Calculated properties

ordered In0.8Al0.2P0.2As0.8 (Imm2), 3 GPa
functional: vdW-DF-cx
theoretical band-gap energy: 0.4 eV

MgSc2Se2Te2 (P1)
functional: DD-RSH-CAM
theoretical band-gap energy: 3.0 eV

SrSnO3 (Cmcm)
functional: HISS
theoretical band-gap energy: 5.4 eV
lab value: SrSnO3 (Pnma): band gap 4.1 eV

ordered In0.6Al0.4As (R3m), using the In3Al2P5 cell parameters
functional: r²SCAN+D3(BJ)-ATM
theoretical band-gap energy: 1.2 eV

TaPt2SSe5 (P3m1), (0001)-plane biaxial strain: -1.6%
functional: DFT-LDA
theoretical band-gap energy: 0.0 eV

Cu2SiO3 (Cmc21), (100)-plane biaxial strain: -1.6%
functional: r²SCAN+D3(BJ)
theoretical band-gap energy: 1.6 eV

NbCoSi (F-43m)
functional: HSE06 hybrid DFT
theoretical band-gap energy: 1.6 eV

2H-NbS2, +3% [11-20] uniaxial strain
functional: revTPSS
theoretical band-gap energy: 0.0 eV
lab value: unstrained NbS2 (P63/mmc): band gap 0 eV (a metal, no gap)

ZnMoN2 (P63mc), +3% biaxial strain in the (10-10) plane
functional: optB86b-vdW
theoretical band-gap energy: 0.0 eV

MgB2C2 (Pnnm), 20 GPa
functional: WC
theoretical band-gap energy: 0.5 eV

Li2InAsS4 (I-42m)
functional: DD-r²SCANH
theoretical band-gap energy: 1.7 eV

CaF2 (Fm-3m)
functional: r2SCAN meta-GGA
theoretical band-gap energy: 8.0 eV
lab value: band gap 11.6 eV (band edge from absorption shoulder above the 11.2 eV exciton peak, VUV optical spectroscopy)

Be2PN3 (Cmc21), 10 GPa
functional: HISS
theoretical band-gap energy: 7.1 eV

YMoC2 (P63/mmc)
functional: GGA-PBEsol
theoretical band-gap energy: 0.0 eV

Ba2CuO4 (I4/mmm)
functional: HSE06 hybrid DFT
theoretical band-gap energy: 0.0 eV

SnGe5 (Imm2), (010)-plane biaxial strain: +4.5%
functional: LDA+SOC
theoretical band-gap energy: 0.0 eV

V6IrAu (Pm-3)
functional: r²SCAN+rVV10
theoretical band-gap energy: 0.0 eV

Ca2Zn2SiAl (P-6m2)
functional: HSE06 hybrid DFT
remark: doubtful: it relaxed to a cell whose proportions differ from the given one's by over 8%
theoretical band-gap energy: 0.0 eV

CaZrIr2 (P4/mmm)
functional: HLE17
theoretical band-gap energy: 0.0 eV

ScRhZn4 (F-43m)
functional: WC
theoretical band-gap energy: 0.4 eV

Na6OTe2 (P-3m1)
functional: r2SCAN meta-GGA
theoretical band-gap energy: 2.0 eV

Sn2SeTe (Pmmn), on the lattice of Pb2SeTe
functional: r2SCAN meta-GGA
theoretical band-gap energy: 0.2 eV

Mg2BN2Cl (C2/c)
functional: B3LYP
theoretical band-gap energy: 5.1 eV

Ni2CuAl (P4/mmm)
functional: r²SCAN-L
theoretical band-gap energy: 0.0 eV